| formula | symmetry | system | method | remark | result | experimental value |
|---|---|---|---|---|---|---|
| Au₉In₃BiSb₂ | No. 146 | - | DFT-PBEsol | - | E_form -0.06 eV/atom | - |
| NaIBr3 | P-1 | - | DFT-PBEsol | without LO-TO splitting | ω_max(Γ) 209 cm-1 | - |
| CsClF₆ | No. 166 | Br_Cl, 1 in 4 | DD-RSH-CAM | - | calculated largest energy gap near the Fermi level 6.879 eV; calculated HOMO-LUMO gap 6.879 eV | - |
| GaBP₂ | No. 26 | Hg_Ga, 1 in 8 | DFT-r2SCAN | - | substitutional energy 1.99 eV | - |
| GdMnSi | No. 129 | Ge_Si, 1 in 8 | MACE-MPA-0 (machine-learned potential) | - | substitutional energy 0.28 eV | - |
| Sr₂Ca₂Mg (110) surface | No. 139 | 8.8 Å film | DFT-HSE06 | - | calculated energy gap 0.00 eV | - |
| Pd₇Au₅ (100) surface | No. 12 | 12.8 Å film | DFT-PBEsol | - | surface formation energy 1.51 J/m² | - |
| Zr₂Pt₂GaSb | No. 122 | - | DFT-r2SCAN | - | unit-cell edge length a 6.293 Å; c-axis length 12.56 Å; calculated density 10.20 g/cm^3; mean nearest-neighbor separation 2.684 Å; shortest interatomic contact 2.664 Å | - |
| Hf₃NbCN₂ | No. 44 | - | DFT-HSE06 | doubtful: it includes the strain energy of another functional's geometry | E_form -1.19 eV/atom | - |
| MgAgInSe2S | Cm | - | PET-OMat-S (machine-learned potential) | - | E_form -0.70 eV/atom | - |
| La3YO6 | R-3 | Zr substituting for La, 1 in 12 | vdW-DF-C09 | - | calculated largest energy gap near the Fermi level 3.194 eV; calculated HOMO-LUMO gap 0.313 eV | - |
| WMo₄S₁₀ | No. 8 | two-dimensional structure, 1 layer | optB88-vdW | doubtful: it includes the strain energy of another functional's geometry | E_form -1.01 eV/atom | - |
| Pt5Ni | P-62m | (10-10) surface, 4.1 Å film | DFT-PBEsol | - | WF 5.35 eV | - |
| ZrSi2 | C2/c | - | DFT-HSE06 | - | density of states within about 0.4 eV of the Fermi energy 0.221 states/eV per atom | - |
| Ta2MoPd | P4/mmm | (110) surface, 4.6 Å film | r2SCAN+SOC | - | density of states within about 0.2 eV of the Fermi energy 0.921 states/eV per atom | - |
| Ni₂CuAl₂ (112̄0) surface | No. 160 | 8.0 Å film | EAM (force field) | - | surface formation energy 1.47 J/m² | - |
| RhPtPd₆ | No. 123 | neutral V_Rh, 32-atom cell, from the pure elements | r2SCAN+rVV10 | - | formation energy 1.09 eV | - |
| trirutile-type MgBi₂O₆ | - | Cr_Mg, 1 in 4 | DFT-HSE06 | doubtful: the moment doesn't fit the electron count, so bands are partly filled on this k-mesh | calculated largest energy gap near the Fermi level 0.451 eV; calculated HOMO-LUMO gap 0.000 eV; total magnetic moment per cell 2.75 μB; largest local magnetic moment (spin contribution) 2.838 μB | undoped MgBi2O6 (P42/mnm): optical gap 1.8 eV (diffuse reflectance) |
| Rb₂AcLaS₄ | No. 10 | Sb_S (next to 2 Ac, 1 La and 3 Rb), 1 in 16 | DFT-r2SCAN | - | unit-cell edge length a 7.669 Å; lattice constant b 4.390 Å; c-axis length 8.180 Å; average of the 6 shortest interatomic distances from the doping site 3.369 Å; per-atom volume change ΔV/V0 2.323 % | - |
| Sr2IrAuIn4 | Amm2 | neutral Au-on-Ir antisite, 32-atom cell | DFT-r2SCAN | - | average displacement of first-nearest-neighbor atoms away from the defect site 0.085 Å; largest atomic shift in the host crystal 0.115 Å | - |
| TlHgAsS₃ | No. 64 | - | DFT-PBEsol | - | unit-cell edge length a 8.152 Å; lattice constant b 9.114 Å; c-axis length 15.94 Å | a = 8.123, b = 9.135, c = 16.188 Å (diffraction, on the paper's own axes) |
| WSSe | No. 6 | two-dimensional structure, 2 layers | GLLB-SC | - | average electron effective mass 0.40 m_e | - |
| Sc₃GaN₄ | No. 215 | - | DFT-r2SCAN | - | photon energy at which the absorption coefficient reaches 10 μm⁻¹ 3.620 eV; R(589 nm) 20.50 %; real refractive index (589 nm) 2.655; optical constant k at λ = 589 nm 0.000; real refractive index (193 nm) 2.378; optical constant k at λ = 193 nm 1.741 | - |
| Zr₆PtPd | No. 139 | - | HSE12s | - | calculated energy gap 0.00 eV | - |
| Ca₃AlO | No. 221 | - | LDA+U | - | calculated energy gap 0.00 eV | - |
| KPO₂H₂ | No. 15 | As_P, 1 in 4 | HISS | - | calculated largest energy gap near the Fermi level 7.377 eV; calculated HOMO-LUMO gap 7.377 eV | - |
| Sr3Ga2O6 | I4/mmm | (101) surface, 11.3 Å film | DFT-HSE06 | - | ionization energy 5.73 eV | - |
| K₂AuAgO₄ (010) surface | No. 38 | 10.7 Å film | DFT-HSE06 | - | calculated energy gap 1.75 eV | - |
| Nb₂MnSi₂ (100) surface | No. 127 | 6.3 Å film | DFT-r2SCAN | not the ground state | density of states within about 0.2 eV of the Fermi energy 0.690 states/eV per atom; DOS spin polarization near EF -23.98 %; largest local magnetic moment (spin contribution) 3.671 μB | - |
| SnS₂ (110) surface | No. 122 | 10.1 Å film | MS0 | - | CBM depth below vacuum 4.83 eV | SnS2 (P-3m1): electron affinity 4.16 eV (single crystal, 300 K, slight surface contamination, possible band bending, XPS and IPES) |
| In₂TeSe | No. 8 | two-dimensional structure, 4 layers | DFT (LDA) | doubtful | ionization energy 5.10 eV | - |
| TiV₂NbO₈ | No. 6 | F_O (site 4 of 8), 1 in 16 | DFT-r2SCAN | - | unit-cell edge length a 6.155 Å; lattice constant b 3.879 Å; c-axis length 8.814 Å; average of the 3 shortest interatomic distances from the doping site 2.258 Å; per-atom volume change ΔV/V0 3.410 % | - |